We ran r2SCAN+rVV10 on an isolated sheet of Mg4H2O5 (P-3m1, #164) (1 monolayer) and found that its harmonic mean of the directional hole effective masses is 0.784 m_0.
When a Ga atom occupying a Cd lattice site in Mg2SnCdSe4 (P4/mmm, #123) (substituted fraction x = 1/4) is calculated with DFT (PBEsol), the unit-cell edge length a is 3.996 Å, the lattice parameter c is 11.24 Å, the mean dopant-site bond length (CN = 6) is 2.770 Å and the lattice volume change on a per-atom basis is -0.646 %.
When a (101)-oriented surface of YCo2B2 (I4/mmm, #139) (film thickness 6.6 Å) is calculated with DFT (PBE), the surface energy σ is 2.44 J/m2.
We ran HSE06@PBE on a (100)-oriented surface of Ge2Si3 (C2/m, #12) (17.1 Å thick hydrogen-passivated film) and found that its electron affinity is 3.43 eV.
We ran optB88-vdW on a (001)-oriented surface of cotunnite-type strontium dihydride (Pnma, #62) (film thickness 18.0 Å) (remark: doubtful: it includes the strain energy of another functional's geometry) and found that its surface energy σ is 0.73 J/m2.
We ran DFT (PBEsol) on a neutral Sb vacancy in zinc-blende gallium(III) antimonide (F-43m, #216) (32-atom host supercell, Sb-rich regime) and found that its E_f is 2.93 eV.
When a (010)-oriented surface of GeSiO4 (Pc, #7) (film thickness 5.1 Å) is calculated with PBE0@PBE, the calculated Eg^dir is 6.941 eV.
When N substituting for O (next to 3 In and 1 Zn) in CdZnIn4O8 (I-4m2) (1 in 16) is calculated with DFT (PBEsol), the total spin magnetic moment of the cell is 1 Bohr magnetons and the largest local magnetic moment (spin contribution) is 0.462 Bohr magnetons.
When an Al atom occupying a Ge lattice site (site 2 of 2) in α-germanium(IV) nitride (substituted fraction x = 1/12) is calculated with DFT-LDA (remark: doubtful: the moment doesn't fit the electron count, so bands are partly filled on this k-mesh), the total spin magnetic moment of the cell is 0.502 Bohr magnetons and the largest local magnetic moment (spin contribution) is 0.129 Bohr magnetons.
We ran PET-MAD-S 1.6+D3(BJ) (machine-learned potential) on a neutral Ta interstitial in TaNbP2 (Cm) (24-atom cell, from the pure elements) and found that its E_f is 6.25 eV.
When CdZn3Se2STe (Cmm2) is calculated with DFT (PBE), the harmonic mean of the directional hole effective masses is 0.208 m_0 and the formation energy referenced to the Pmm2 phases of CdZn3Se3Te and CdZn3S3Te is 2.301 meV atom⁻¹.
We ran DFT (PBE) on Ni3IrGe2Si2 (I4mm) and found that its DOS near EF (about ±0.4 eV) is 0.247 states/eV per atom.
When the (11-20) surface of LiAuSn (P63/mmc) (4.7 Å film) is calculated with DFT (PBE), the DOS near EF (about ±0.2 eV) is 0.606 states/eV per atom.
When BiSbTe (P3m1, #156) is calculated with PET-MAD-S 1.6 (machine-learned potential), the compression modulus is 22 GPa.
When a neutral H interstitial in 4H-Ge (P63/mmc) (32-atom cell) is calculated with DFT (PBE), the maximum atomic displacement in the host lattice is 0.446 Å.
We ran DFT (PBE) on Ge5SiN8 (I-4, #82) and found that its calculated max. energy gap near EF is 2.124 eV and its calculated HOMO-LUMO gap is 2.124 eV.
We ran HSE06@PBE on GaAl2P3 (Imm2) and found that its calculated Eg^dir is 2.633 eV.
We ran optB88-vdW on a sheet of orthorhombic Sb2Se3 (Pnma) (2 layers) and found that its electron affinity is 4.44 eV. When Sb2Se3 (Pnma) is measured, the electron affinity is 4.15 eV.
We ran r2SCAN meta-GGA on a (001) thin film of hafnium dioxide (HfO2) (roughly 10 Å in thickness, outermost O sites occupied by Se) and found that its ionization potential is 6.53 eV.
We ran r2SCAN meta-GGA on RbO (Immm) and found that its unit-cell edge length a is 4.184 Å, its unit cell dimension b is 5.995 Å, its lattice parameter c is 7.074 Å, its calculated density is 3.798 g/cc, its mean NN distance is 2.167 Å and its smallest interatomic separation is 1.518 Å. In the lab, it shows a = 4.201 Å (experimental cell quoted from Crystal Structures 1, on the paper's own axes) and a density of 3.65 g/cm³ (orthorhombic).
We ran PBE+D3(BJ) on an isolated sheet of Bi3Sb3Se4Te5 (Cm, #8) (1 monolayer) and found that its cleaving energy is 0.41 J/m2.
When ZrWSi (P-62m, #189) is calculated with r2SCAN meta-GGA (remark: doubtful: it includes the strain energy of another functional's geometry), the formation energy from the elements is -0.55 eV atom⁻¹.
We ran PET-MAD-S 1.6 (machine-learned potential) on a neutral interstitial C atom in dihafnium sulfide (Hf2S) (P63/mmc, #194) (24-atom host supercell, Hf-rich regime) and found that its E_f is -1.86 eV.
We ran DFT (PBEsol) on Sb2MnFeO6 (R3) (remark: not the ground state) and found that its atomic volume is 11.9 Å³/atom.